Calculated properties

LuBiO4 [No. 13], (001) surface, slab thickness = 8.1 Å by vdW-DF2 (remark: doubtful: it includes the strain energy of another functional's geometry) => surface energy 0.96 J m⁻²
AgTeF6 [No. 225] by DFT-r2SCAN (remark: doubtful) => nearest-neighbor distance averaged over F atoms 1.988 Å
Ba2Se3 [No. 36], (010) surface, slab thickness = 17.6 Å by DFT-HSE06 => theoretical lowest direct band-gap energy E_dir 2.446 eV
LaYCd6 [No. 123] by DFT-r2SCAN => bulk elastic modulus 61 GPa
CsAg2Br2Cl [No. 40] by SevenNet-l3i5 (machine-learned potential) => heat of formation -0.96 eV/atom
AuZn5 [No. 189], (10-10) surface, slab thickness = 8.2 Å by DFT-r2SCAN => surface energy 0.97 J m⁻²
Tl2CdGeSe4 [No. 121], (001) surface, slab thickness = 10.0 Å by sX-LDA (remark: doubtful: the run may have ended in a false, metastable or unconverged electronic or spin state) => theoretical energy gap 0.00 eV [measured: bulk Tl2CdGeSe4 (I-42m): band gap = 1.52 eV (polycrystal, 300 K, optical absorption)]
PtBi2Se [R-3m], neutral Bi vacancy, 28-atom cell, from the pure elements by PET-OMat-S (machine-learned potential) => ΔE_f 1.57 eV